Simulation summary

hybrid DFT (HSE06) predicts that InGaAlP$_{3}$ (space group P3m1) (in the InGaAlAs$_{3}$ lattice) has a calculated E$_{g}$ of 1.47 eV.
DFT (r2SCAN) gives BaBrI (space group F-43m) a calculated E$_{g}$ of 4.56 eV. In the lab, BaBrI (Pnma) shows an optical gap of 5.35 eV (exciton peak in VUV luminescence excitation spectrum).
GW (G0W0@LDA) gives Ge2Si (space group P3m1) a calculated E$_{g}$ of 0.71 eV.
DFT (PBEsol) predicts that Al$_{2}$Co (space group I4/mmm) has a calculated E$_{g}$ of 0.00 eV.
DFT (PBE) predicts that alpha-MnTe (space group P63/mmc) (on the lattice of CrTe) has a calculated E$_{g}$ of 0.00 eV. In experiments on unstrained MnTe (P63/mmc), the band gap is 1.3 eV (approximate).
DFT (PBEsol) predicts that BiSc$_{2}$InN$_{4}$ (space group P4/mmm) (biaxially strained by -1% in the (001) plane) has a calculated E$_{g}$ of 0.00 eV.
mBJ predicts that chalcopyrite CuAlS$_{2}$ (space group I$\bar{4}$2d) (in the CuGaS$_{2}$ lattice) has a calculated E$_{g}$ of 2.48 eV. Experimentally, unstrained CuAlS2 (I-42d) has a band gap of 3.45 eV.
GW (G0W0@LDA) gives RbSr$_{2}$AsI$_{2}$ (space group P$\bar{6}$m2) a calculated E$_{g}$ of 1.35 eV.
LAK predicts that Hg$_{3}$Bi$_{2}$ (space group Pn$\bar{3}$m) has a calculated E$_{g}$ of 0.00 eV.
DFT (PBEsol) predicts that LiBiO$_{3}$ (space group R3c) (in the LiNbO$_{3}$ lattice) has a calculated E$_{g}$ of 1.07 eV. When unstrained LiBiO3 (Pccn) is measured, the optical gap is 1.8 eV (diffuse reflectance).
DFT (r2SCAN) predicts that AsNbSe2Te2 (space group P-6m2) has a calculated E$_{g}$ of 0.00 eV.
DFT (PBE) predicts that LiBiCl$_{6}$ (space group R$\bar{3}$) (under uniaxial strain of +1% in the [0001] direction) has a calculated E$_{g}$ of 0.69 eV.